[r2SCAN meta-GGA] yttrium niobium germanide (YNb2Ge2) (I4/mmm): reflectance (450 nm) = 50 %, reflectance (550 nm) = 53 %, reflectance (633 nm) = 54 %, reflectance (650 nm) = 54 %
[r²SCAN+U] AtFrMnO6 (P312): electron density of states mass = 1.1 m_e, effective density of conduction states at 300 K = 2.9e+19 per cm³, distance to the next conduction band of its spin = 0.53 eV, hole mass = 27 m_e, hole density of states mass = 17 m_e, effective density of valence states at 300 K = 1.7e+21 per cm³
[r2SCAN meta-GGA] barium copper gallium phosphide (BaCu5GaP2) (P4/mmm): absorption of a small sphere in water (400 to 700 nm) = 18 μm²/μm³, absorption of a small sphere in water (700 to 1350 nm) = 9.7 μm²/μm³
[r2SCAN meta-GGA] La2AgAu4Ga3 (P-4m2): nearest neighbours (Au–Ga) = 2.49 Å, nearest neighbours (Ag–Au) = 2.68 Å, nearest neighbours (La–Au) = 3.39 Å
[r²SCAN+rVV10] C8H12N2O4S2Zn (P2_1): elastic constant (C11) = 24.9 GPa, elastic constant (C12) = 8.9 GPa, elastic constant (C13) = 13.8 GPa, elastic constant (C22) = 34.9 GPa, elastic constant (C23) = 23.2 GPa, elastic constant (C33) = 34.9 GPa
[r²SCAN+rVV10] thallium barium neptunium sulfide (Tl3Ba2NpS6) (C2/m): electrons per atom (filled shells, Tl 6s) = 1.9, band centre from the valence band top (filled shells, Tl 6s) = -4.23 eV, electrons per atom (filled shells, Tl 6p) = 1.0, electrons per atom (filled shells, Ba 5p) = 6.0, band centre from the valence band top (filled shells, Ba 5p) = -12.44 eV, electrons per atom (filled shells, Np 6d) = 2.6
[r²SCAN+rVV10] P4S3I2 (tetraphosphorus trisulfide diiodide) (I-42d): mean Bader basin volume (P) = 20.2 Å³, mean Bader basin volume (S) = 28.0 Å³, mean Bader basin volume (I) = 46.1 Å³
[r2SCAN meta-GGA] intermetallic YPd2Al9 (I4_1/amd): electrons per atom (filled shells, Y 4d) = 2.1, band centre from the Fermi level (filled shells, Y 4d) = -2.56 eV, electrons per atom (filled shells, Pd 4d) = 9.3, band centre from the Fermi level (filled shells, Pd 4d) = -4.83 eV, electrons per atom (filled shells, Al 3p) = 2.2, band centre from the Fermi level (filled shells, Al 3p) = -4.41 eV
[r2SCAN meta-GGA] intermetallic BaCaAu (Pbca): electrons per atom (filled shells, Ba 5p) = 6.0, band centre from the Fermi level (filled shells, Ba 5p) = -14.47 eV, electrons per atom (filled shells, Au 5d) = 9.9, band centre from the Fermi level (filled shells, Au 5d) = -4.79 eV
[r²SCAN with spin–orbit coupling] Ba3F2O5Sc2 (I4/mmm): valence spin splitting = 0.00 meV, valence spin splitting coefficient α = 0.00 eV Å, conduction spin splitting = 0.00 meV, conduction spin splitting coefficient α = 0.00 eV Å
[r²SCAN+rVV10] InAt (Cmcm): energy above hull = 0.0 meV/atom, density = 7.13 g/cm³, formation energy with spin-orbit coupling = -0.308 eV/atom
[r2SCAN meta-GGA] tantalum selenide (Ta3Se4) (P6_3/m): unscreened plasma energy of free electrons = 1.96 eV, least unscreened plasma energy over polarisations = 0.61 eV, lowest plasmon = 21.34 eV, sunlight absorbed by an opaque piece = 61 %, daylight through a 10 nm film = 33 %, width of hyperbolic range = 0.25 eV
[r2SCAN meta-GGA] BiClO2Pb (Cmcm): bulk modulus = 52 GPa [measured: BiClO2Pb (tetragonal Sillen X, I4/mmm): bulk modulus = 56 GPa (powder, 300 K, high-pressure synchrotron XRD)]
[HSE06 hybrid DFT] monoclinic F6KRb2Sc: calculated least direct gap = 8.91 eV, calculated band gap with spin-orbit coupling = 8.90 eV
[r²SCAN+rVV10] C8H12N2O6 (P21/c): energy above hull = 162 meV/atom, cohesive energy = 4.71 eV/atom, density = 1.63 g/cm³
[r2SCAN meta-GGA] C3Mo2P3Ti4 (C2/c): unscreened plasma energy of free electrons = 2.79 eV, least unscreened plasma energy over polarisations = 2.46 eV, lowest plasmon = 21.78 eV, sunlight absorbed by an opaque piece = 46 %, daylight through a 10 nm film = 23 %, width of hyperbolic range = 0.00 eV